ErTiGe (P4/nmm): calculated and measured properties

### Lattice constant c
| source | value | notes |
|---|---|---|
| DFT (PBEsol) | 7.623 Å | calculated |
| experiment | 7.543 Å | diffraction |
| experiment | 7.548 Å | polycrystal, 295 K, powder X-ray diffraction |
| experiment | 7.522 Å | diffraction |
| experiment | 7.521 Å | powder X-ray diffraction |

### Net moment
| source | value | notes |
|---|---|---|
| v2-sregTM | 1.03 μB/atom | calculated |
| WC | 0.922 μB/atom | calculated |
| optPBE-vdW | 0.95 μB/atom | calculated |
| HISS | 1.226 μB/atom | calculated |
| r²SCAN+SOC | 1.159 μB/atom | calculated |
| DFT (r2SCAN) | 1.159 μB/atom | calculated |
| DFT (PBEsol) | 0.933 μB/atom | calculated |
| LDA+U | 0.81 μB/atom | calculated |
| hybrid DFT (HSE06) | 1.157 μB/atom | calculated |
| experiment | 2.767 μB | saturation moment per atom, polycrystal, in a saturating field, 2 K, magnetisation isotherm up to 7 T |

### Lattice constant a
| source | value | notes |
|---|---|---|
| DFT (PBEsol) | 4.004 Å | calculated |
| experiment | 4.019 Å | polycrystal, 295 K, powder X-ray diffraction |

### Volume
| source | value | notes |
|---|---|---|
| optPBE-vdW | 21.43 Å³/atom | calculated |
| LDA+U | 20.3 Å³/atom | calculated |
| SevenNet-l3i5 (machine-learned potential) | 20.69 Å³/atom | calculated |
| DFT (r2SCAN) | 20.49 Å³/atom | calculated |
| DFT (PBE) | 20.65 Å³/atom | calculated |
| DFT (PBEsol) | 20.37 Å³/atom | calculated |
| MACE-MPA-0 (machine-learned potential) | 20.33 Å³/atom | calculated |
| experiment | 20.07 Å³/atom | diffraction |
| experiment | 20.22 Å³/atom | diffraction |